Simulation summary

Within BEEF-vdW, a neutral Rh-on-Nb antisite (8-fold site) in Nb6WRh (space group I4/mmm) (32-atom cell) is found to have a density of states within about 0.4 eV of the Fermi energy of 0.845 states/eV per atom.

W_Zr in ZrTi4Co (space group P4/mmm) (1 of 4 replaced) was studied in BEEF-vdW, where its density of states within about 0.4 eV of the Fermi energy equals 1.196 states/eV per atom, its total spin magnetic moment of the cell equals 0.002 Bohr magnetons and its maximum site-projected spin moment equals 0.001 Bohr magnetons.

Neutral In_As (site 1 of 2) in In4NAs3 (space group Amm2) (32-atom simulation cell) was studied in r2SCAN+D4, where its density of states within about 0.4 eV of the Fermi energy equals 0.165 states/eV per atom.

Within PBEsol, Sc6Au5Ga (space group Cmmm) is found to have a density of states within about 0.4 eV of the Fermi energy of 0.763 states/eV per atom, a modulus of rigidity (Hill average) of 35.53 GPa, an aggregate Young's modulus Y (VRH) of 96.31 GPa, a VRH Poisson's ratio of 0.355, a polycrystalline longitudinal sound velocity of 4.034 km s⁻¹ and a v_t (polycrystal) of 1.912 km s⁻¹.

TaW3S2Se6 (space group Pm) was studied in GFN1-xTB (tight binding), where its density of states within about 0.4 eV of the Fermi energy equals 0.342 states/eV per atom.

BaIr2RhGa4 (space group R-3m) was studied in rMS-RPBEl, where its density of states within about 0.4 eV of the Fermi energy equals 0.426 states/eV per atom.

alpha-Ti3AlC2 was studied in r2SCAN+rVV10, where its density of states within about 0.4 eV of the Fermi energy equals 0.296 states/eV per atom.

Within r2SCAN, Sb_Sn (site 1 of 4) in SrY2Sn9 (space group P4/mmm) (1 of 18 replaced) is found to have a density of states within about 0.4 eV of the Fermi energy of 0.478 states/eV per atom.

Within HSE06, Cd_Al in Nb6WAl (space group Pm-3) (1 of 4 replaced) is found to have a density of states within about 0.4 eV of the Fermi energy of 0.655 states/eV per atom.

Zr substituting for Sc (next to 9 Ag and 1 Au) in Sc2AuAg3 (space group P4mm) (1 in 8) was studied in r2SCAN, where its density of states within about 0.4 eV of the Fermi energy equals 0.372 states/eV per atom.

Within PBEsol, P_Se in In2TeSe (space group R-3m) (doped with 25% phosphorus) (remark: doubtful: the k-mesh, or the interpolation on it, may be too coarse) is found to have a density of states within about 0.4 eV of the Fermi energy of 0.349 states/eV per atom.

Ta_Nb in NiNbP2 (space group P63/mmc) (1 of 8 replaced) was studied in HSE06, where its density of states within about 0.4 eV of the Fermi energy equals 0.305 states/eV per atom.

Neutral V_Zn in Ba4Mg3Zn (space group P4/mmm) (32-atom simulation cell) was studied in r2SCAN, where its density of states within about 0.4 eV of the Fermi energy equals 0.941 states/eV per atom.

SrAuCuGe2 (space group I-4m2) was studied in PBEsol, where its density of states within about 0.4 eV of the Fermi energy equals 0.327 states/eV per atom.

Within HISS, W6AgRh17 (space group C2) is found to have a density of states within about 0.4 eV of the Fermi energy of 0.479 states/eV per atom.

Within PBEsol, neutral Cr_Ti in Ti2Cr2CN3 (space group R-3m) (32-atom simulation cell) is found to have a density of states within about 0.4 eV of the Fermi energy of 0.644 states/eV per atom, a spin polarization near the Fermi level of 31.42 %, a total spin magnetic moment of the cell of 10.85 Bohr magnetons and a maximum site-projected spin moment of 1.795 Bohr magnetons.

NpS (space group Pm-3m) was studied in N12, where its density of states within about 0.4 eV of the Fermi energy equals 2.409 states/eV per atom, its spin polarization near the Fermi level equals 85.74 % and its maximum site-projected spin moment equals 4.299 Bohr magnetons. In experiments on NpS (Fm-3m), the ordered moment is 0.7 μB (for Np).

Within HISS, cubic perovskite BaMoO3 (space group Pm-3m) is found to have a density of states within about 0.4 eV of the Fermi energy of 0.301 states/eV per atom.

Sb_Sc in ScZrN2 (space group P4/mmm) (1 of 8 replaced) was studied in r2SCAN+SOC, where its density of states within about 0.4 eV of the Fermi energy equals 0.220 states/eV per atom.

Within HSE06, Ca2RhPdN (space group P4/mmm) is found to have a density of states within about 0.4 eV of the Fermi energy of 0.339 states/eV per atom.

A neutral Ge vacancy (site 3 of 4) in Ge4Bi3InTe10 (space group Pm) (36-atom cell) was studied in OFR2 (remark: doubtful: the average over energy may be far from the value at the Fermi level itself, and can even change the other way), where its density of states within about 0.4 eV of the Fermi energy equals 0.302 states/eV per atom.

Nb2Ni3Si Laves phase was studied in PBEsol, where its density of states within about 0.4 eV of the Fermi energy equals 1.256 states/eV per atom.

Within r2SCAN, TaZn3 (space group P-6m2) is found to have a density of states within about 0.4 eV of the Fermi energy of 0.484 states/eV per atom.

Within r2SCAN+SOC, a neutral Ga vacancy in V5Ga2Si (space group Fmmm) (32-atom cell) is found to have a density of states within about 0.4 eV of the Fermi energy of 0.617 states/eV per atom.

Within rVV10, Gd_In (site 1 of 2) in In3Te4 (space group R-3m) (1 of 12 replaced) (remark: doubtful) is found to have a density of states within about 0.4 eV of the Fermi energy of 0.435 states/eV per atom.

Within HSE06, Zn_Ge in LaRh6Ge3As (space group P-6m2) (1 of 9 replaced) is found to have a density of states within about 0.4 eV of the Fermi energy of 0.281 states/eV per atom.

Neutral Zn_Al (4-fold site) in La2Pd4ZnAl3 (space group C222) (30-atom simulation cell) was studied in r2SCAN, where its density of states within about 0.4 eV of the Fermi energy equals 0.653 states/eV per atom.

Within HSEsol, neutral V_Pt (4-fold site) in LaPt4Zn2Al (space group R-3m) (32-atom simulation cell) is found to have a density of states within about 0.4 eV of the Fermi energy of 0.355 states/eV per atom.

Neutral Sb_Sc in ScAg2Sb (space group P4/mmm) (32-atom simulation cell) was studied in PBEsol, where its density of states within about 0.4 eV of the Fermi energy equals 0.357 states/eV per atom.

A neutral Ge-on-Si antisite (next to 3 Ge, 3 Mo, 2 Si and 2 W) in WMoGe2Si2 (space group Amm2) (36-atom cell) was studied in r2SCAN+SOC, where its density of states within about 0.4 eV of the Fermi energy equals 0.152 states/eV per atom.

Ga_Al in CsCl-type FeAl (1 of 16 replaced) was studied in r2SCAN (remark: doubtful: the cells may be in different spin or electronic states, so their differences needn't come from the stated change), where its density of states within about 0.4 eV of the Fermi energy equals 0.625 states/eV per atom, its spin polarization near the Fermi level equals -33.36 %, its total spin magnetic moment of the cell equals 10.69 Bohr magnetons and its maximum site-projected spin moment equals 2.033 Bohr magnetons.

MoSi2-type Au2Al (space group I4/mmm) was studied in PBEsol, where its density of states within about 0.4 eV of the Fermi energy equals 0.244 states/eV per atom.